Computed values

Formula; Space group; Case; experimental value; Theory; Remark; Result
cubic ordered Mg0.75Cd0.25Se; P-43m, no. 215; neutral missing magnesium atom; -; r2SCAN+rVV10; -; vacancy-induced change in total magnetic moment 0.00 μB
orthorhombic AuNa3; Cmcm, no. 63; -; -; r2SCAN+rVV10; -; volume per atom 26.7 A^3/atom
orthorhombic RbCdBr3 (rubidium cadmium tribromide); Pnma, no. 62; (111) facet; -; DFT-r2SCAN; perhaps lowered by a distortion; surface energy σ 0.21 J m-2
tetragonal Al10Co8Li5Na; P4mm, no. 99; -; -; DFT-r2SCAN; -; net magnetic moment μ 0.00 μB per atom
trigonal Y4As2Se3; P-3m1, no. 164; -; -; r2SCAN+rVV10; -; calculated band gap E_g 0.82 eV
orthorhombic Al2O2CN2(110) slab; Cmc21, no. 36; -; -; r2SCAN+rVV10; -; valence band maximum below the vacuum level 7.11 eV
rock-salt MnO; Fm-3m; -; formation enthalpy = -90 kcal/mol, or -1.95 eV/atom; DFT-HSE06; -; formation energy -1.89 eV atom⁻¹
cubic Bi8ZnNi7Mg8; F-43m, no. 216; -; -; r2SCAN+rVV10; -; volume per atom 20.1 A^3/atom
orthorhombic Ni2Zr3Lu3; Amm2, no. 38; -; -; DFT-r2SCAN; -; energy by which FM order is favored over the best competing order 10 meV per magnetic atom
orthorhombic RuRe3C2; Pmn21, no. 31; -; -; DFT-r2SCAN; -; net magnetic moment μ 0.00 μB per atom
K2Ba2Zr2Nb10O17F2; I4/mmm; -; -; DFT-r2SCAN; -; net magnetic moment μ 0.00 μB per atom
CsReSiN4; P-3m1; -; -; DFT-HSE06; -; calculated smallest valence-to-conduction band separation at the same k-point 2.43 eV
orthorhombic CuLiO2; Pnnm, no. 58; -; -; DFT-r2SCAN; -; volume per atom 9.0 A^3/atom
rhombohedral GeS (germanium(II) sulfide); R-3, no. 148; -; GeS (Pnma): volume = 20.54 Å³/atom (diffraction); r2SCAN+rVV10; -; volume per atom 23.9 A^3/atom
triclinic Ca3(PO4)2 (TCP); P-1, no. 2; (100) facet; -; DFT-r2SCAN; -; surface energy σ 0.74 J m-2
monoclinic Al4Ga2Mg2O11; C2/m, no. 12; -; -; TASK; -; calculated band gap E_g 5.27 eV
RbNa2Tl2In2I7; I4/mmm; -; -; DFT-r2SCAN; -; "calculated smallest valence-to-conduction band separation at the same k-point 1.93 eV; calculated E_g (with SOC) 1.70 eV"
rhombohedral Sb8Te3; R-3m, no. 166; -; -; r2SCAN+D4; -; incompressibility 33 GPa
monoclinic V2CuCs2O8; P21, no. 4; -; -; r2SCAN+U; -; "shear modulus 9 GPa; elastic modulus (E) 24 GPa"
triclinic Al3Ga3Cu2TeS9; P1, no. 1; -; -; the study of doping limits (r2SCAN, against HSE06's band edges); -; "p-type Fermi level limit above E_v 1.15 eV; CBM energy minus n-type Fermi-level pinning energy 1.02 eV; lower of the n-type and p-type doping limits 1.02 eV"
Mg3Ta4O12F2; P3; -; -; DFT-r2SCAN; -; volume per atom 11.5 A^3/atom
cubic AlNiGe; F-43m, no. 216; -; -; DFT-PBEsol; -; formation energy -0.45 eV atom⁻¹
orthorhombic Ga3IrBa; Imma, no. 74; -; -; DFT-r2SCAN; -; volume per atom 22.2 A^3/atom
tetragonal TaSnGaO6; P42nm, no. 102; -; -; DFT-HSE06; -; net magnetic moment μ 0.00 μB per atom